DFT results

Formula  Symmetry  Case  observed  Method  Remark  Result
orthorhombic Cd2Hg2SeTe3  Pmm2  -  -  Stillinger-Weber (force field)  -  lowest optical phonon at the zone centre (negative if imaginary) 43.09 cm⁻¹
orthorhombic TiSi  Cmmm  uniaxial [001] strain of +1%  -  PET-OMAD-S (machine-learned potential)  -  volume 14.1 Å³/atom
hexagonal SnReS4  P-6m2  -  -  PBE+D3(BJ)  -  density of states within about 0.2 eV of the Fermi level 0.381 states/eV per atom; shear modulus (Hill average) 13.40 GPa; Young's modulus (Hill average) 37.07 GPa; elastic constant C11 154.6 GPa; elastic constant C12 92.53 GPa; elastic constant C13 10.31 GPa
LuN  Fm-3m  +1.6% biaxial strain in the (001) plane  unstrained LuN (Fm-3m): volume = 13.53 Å³/atom (diffraction)  LDA  -  volume 13.0 Å³/atom
rhombohedral Li2TiMoO6  R-3  -  -  SevenNet-l3i5 (machine-learned potential)  -  elastic constant C44 82.95 GPa; Poisson's ratio (Hill average) 0.267; longitudinal speed of sound in a polycrystal 7.676 km/s; transverse speed of sound in a polycrystal 4.330 km/s; elastic Debye temperature 658.3 K
orthorhombic Sr2RhO2S2  Imm2  uniaxial [001] strain of +1.5%  -  PBE  -  density of states within about 0.2 eV of the Fermi level 0.428 states/eV per atom; spin polarisation near the Fermi level -54.88 %; largest spin moment on one atom 0.384 μB; energy relative to the unstrained cell 1.473 meV/atom; uniaxial stress, positive in tension 1.786 GPa
Ta3Nb4N7  C2/m  at 6 GPa  -  PBE  -  computed band gap 0.00 eV
monoclinic Nb2W2S7Se  Pm  -  -  LDA  doubtful  density of states within about 0.4 eV of the Fermi level 0.452 states/eV per atom
monoclinic TiPt7Si8  Pm  -  -  MACE-MPA-0 (machine-learned potential)  -  energy of formation -0.67 eV/atom
InGa3O6  R32  -  -  PBEsol  -  density 6.640 g/cm³; mean distance to the nearest neighbour 1.979 Å; lattice constant a 5.146 Å; lattice constant c 27.48 Å
monoclinic ordered NiGe0.125Si0.875  Cm  -  -  r2SCAN  doubtful: it includes the strain energy of another functional's geometry  energy of formation -0.44 eV/atom
rhombohedral BiScO3  R-3c  -  -  MACE-MPA-0 (machine-learned potential)  without LO-TO splitting  top optical phonon 634 cm-1
BaSrZr2O6  Imm2  -  -  PBEsol  -  computed smallest direct gap 3.484 eV
Ta3VO10  Amm2  +4.5% shear strain between [001] and [100]  -  PBE  -  energy relative to the unstrained cell -1.442 meV/atom; shear stress -0.130 GPa
orthorhombic Ag5PS4Cl2  Amm2  -  a = 7.44, b = 11.17, c = 6.3 Å (single crystal, 296 K, single-crystal X-ray diffraction, on the paper's own axes)  PBEsol  -  lattice constant a 7.305 Å; lattice constant b 11.11 Å; lattice constant c 6.068 Å; density 5.190 g/cm³; mean distance to the nearest neighbour 2.321 Å
rhombohedral CdZnSn2O6  R3  -  -  HSE06@PBE  -  computed band gap 2.93 eV
rhombohedral ordered CoGe0.25Si0.75  R3  (0001) in-plane biaxial strain of +1%, no out-of-plane cell relaxation  -  r2SCAN  -  energy relative to the unstrained cell 3.458 meV/atom; mean in-plane stress, positive in tension 5.045 GPa
Ge7Si  P3m1  -0.75% uniaxial strain along [11-20]  -  PBEsol  -  volume 22.4 Å³/atom
In6Te7  P21/m  -  -  MACE-MPA-0 (machine-learned potential)  without LO-TO splitting  top optical phonon 177 cm-1
monoclinic ordered Sn0.25Ge0.5Si0.25  Cm  uniaxial [100] strain of +3%  -  PBE  -  longest distance from Si to its first shell of neighbours 2.652 Å; mean transverse strain -0.481 %
trigonal ordered ZnSe0.5Te0.5  P3m1  -  -  vdW-DF-C09  -  volume 25.3 Å³/atom
rhombohedral NiFe  R-3m  (0001) in-plane biaxial strain of +1.6%, no out-of-plane cell relaxation  -  EAM (force field)  -  energy relative to the unstrained cell 7.339 meV/atom; mean in-plane stress, positive in tension 6.400 GPa
orthorhombic Na2ZnBr4  Pnma  (001) in-plane biaxial strain of -1.5%  -  r2SCAN  -  computed band gap 4.47 eV
trigonal Pb2Si4C3Ge3  P3m1  -  -  LDA  -  density of states within about 0.4 eV of the Fermi level 0.216 states/eV per atom